CHGNet 0.3.0 (machine-learned potential) gives CaF2-type NiSi₂ ((110) biaxial strain, ε = -0.75%) a volume per atom of 13.1 Å³ per atom. Experiment gives unstrained NiSi2 (Fm-3m) a volume of 13.17 Å³/atom (diffraction).
r²SCAN+rVV10 predicts that YCo₂B₂ (Fddd) (remark: doubtful: it includes the strain energy of another functional's geometry) has an enthalpy of formation of -0.50 eV/atom.